Simulation summary

Formula & Symmetry & Case & Functional & Volume [Å³ per atom] & observed \\
\hline
HP3-silicon(IV) sulfide & - & +1.5% biaxial strain in the (001) plane & DFT (PBEsol) & 22 & unstrained SiS2 (I-42d): volume = 21.34 Å³/atom (diffraction) \\
hexagonal zirconium monosilicide (ZrSi) & P6_3/mmc, No. 194 & - & vdW-DF-cx & 24 & ZrSi (Cmcm): volume = 17.49 Å³/atom (diffraction) \\